DFT results

When NpAgKS3 (Cmcm) is calculated with r2SCAN, the volume is 25.2 Å³ per atom. Measurements on it find a volume of 24.65 Å³/atom (296 K, diffraction).

When AlCoLa2O6 (R-3) is calculated with r²SCAN+U, the volume is 10.9 Å³ per atom.

We ran r2SCAN on SnZrBa2O6 (Fm-3m) and found that its volume is 14.5 Å³ per atom.

We ran r2SCAN on Hf2Gd2O7 (C2/m) and found that its volume is 16.6 Å³ per atom.

When Sn2Rh3Sc2 (R3m) is calculated with r2SCAN, the volume is 18.2 Å³ per atom.

We ran r2SCAN on La2SiO4(CN2) (P21/c) and found that its volume is 13.4 Å³ per atom.

When ZnBeSe2 (P-4m2) is calculated with r2SCAN, the volume is 19.9 Å³ per atom.

We ran r2SCAN on Rh3Bi2S2 (C2/m) and found that its volume is 20.1 Å³ per atom.